MgGePSb in R3m by PET-OMAD-S (machine-learned potential) -> lowest zone-centre optic mode frequency (negative when imaginary) 50.23 cm⁻¹
B2 ruthenium monoaluminide, +1% biaxial strain in the (111) plane by DFT (PBEsol) (remark: without LO-TO splitting) -> highest phonon wavenumber at q = 0 (without LO–TO splitting) 328 cm⁻¹
Mn<sub>2</sub>AlP<sub>2</sub> in Cmmm, No. 65 by r2SCAN meta-GGA -> density of electronic states g(E) within roughly 0.2 eV on either side of the Fermi level 0.561 states/eV per atom, near-E<sub>F</sub> spin polarization 12.31 %, max. atomic spin moment m<sub>s</sub> 2.775 μ_B
Li<sub>2</sub>Pb in Fd-3m, No. 227, on the lattice of Ga2Pb by PET-OMat-S (machine-learned potential) -> lowest zone-centre optic mode frequency (negative when imaginary) 18.09 cm⁻¹
W<sub>2</sub>MoN<sub>3</sub> in Imm2, No. 44, Imm2 order with 42% unlike pairs by DFT (PBEsol) -> E<sub>form</sub> -0.39 eV/atom
BiSbSeTe2 in Cm by PET-OMat-S+D3(BJ) (machine-learned potential) -> E<sub>form</sub> -0.22 eV/atom
Pb<sub>2</sub>InNbO<sub>6</sub> (PIN) in Amm2, No. 38, +2% biaxial strain in the (100) plane, other dimensions held by HSE06 hybrid DFT -> calculated lowest direct band-gap energy E<sub>dir</sub> 3.870 eV
Sr<sub>2</sub>PbMgNb<sub>2</sub>O<sub>9</sub> in P-3m1, No. 164, at 10 GPa by vdW-DF-cx -> calculated bandgap 2.91 eV
wurtzite AlSb in P63mc, +1.5% shear strain between [11-20] and [0001] by AM05 -> strain energy per atom 0.478 meV/atom, σ<sub>shear</sub> 0.347 GPa
B2 caesium chloride by DFT (PBE) -> V/N 37.1 A^3/atom [measured: volume 35.04 Å³/atom (diffraction)]
SrCo<sub>2</sub>HfO<sub>6</sub> in R-3c, No. 167 by PBE+U -> E<sub>form</sub> -2.42 eV/atom
Mo<sub>2</sub>S<sub>3</sub>Se in P3m1, No. 156 by GLLB-SC (remark: doubtful) -> conduction-band effective mass 0.58 mₑ
Ba<sub>2</sub>ScTaO<sub>6</sub> in Pmm2, No. 25, -3% biaxial strain in the (010) plane by LAK (remark: doubtful) -> conduction-band effective mass 0.46 mₑ
NbPO<sub>5</sub> (niobyl phosphate) in P4/nmm, No. 129, -3% biaxial strain in the (001) plane by RPBE -> V/N 13.4 A^3/atom [measured: unstrained NbPO5 (P4/n): volume 11.97 Å³/atom (298 K, diffraction)]
BaPbRu<sub>2</sub>O<sub>6</sub> in Imm2, No. 44 by DFT (PBE) -> V/N 13.0 A^3/atom
Ga<sub>3</sub>Al<sub>2</sub>Sb<sub>5</sub> in I-4m2, No. 119 by LAK -> m<sub>h</sub>* (harmonic average over directions) 0.129 mₑ
LaYB6C6 in R3m by rev-vdW-DF2 (remark: doubtful: it includes the strain energy of another functional's geometry) -> E<sub>form</sub> -0.10 eV/atom
Pt<sub>2</sub>CuAl<sub>5</sub> in Pm, No. 6, +3% biaxial strain in the (010) plane by TPSS -> calculated bandgap 0.00 eV
Ti<sub>3</sub>GeO<sub>8</sub> in Cm, No. 8, -3% biaxial strain in the (100) plane by GFN1-xTB (tight binding) -> V/N 10.6 A^3/atom
As2Se3 in C2/m, +1.5% biaxial strain in the (100) plane by MACE-MPA-0+D3(BJ) (machine-learned potential) -> strain energy per atom 2.289 meV/atom, average in-plane stress (tensile positive) 0.980 GPa
Sn<sub>4</sub>ZnSe<sub>5</sub> in I4/mmm, No. 139, at 1 GPa by DFT-LDA -> density of electronic states g(E) within roughly 0.2 eV on either side of the Fermi level 0.104 states/eV per atom
CdZnSn<sub>2</sub>O<sub>6</sub> in R3, No. 146, -0.75% biaxial strain in the (10-10) plane by DFT (PBE) -> conduction-band effective mass 0.17 mₑ
LuNiIn2Al2 in Cmcm by DFT (PBE) -> lattice constant a 4.271 Å, b-axis lattice constant 15.93 Å, c 6.907 Å
SnIn2ZrO6 in R32 by DFT (PBE) -> E<sub>form</sub> -1.75 eV/atom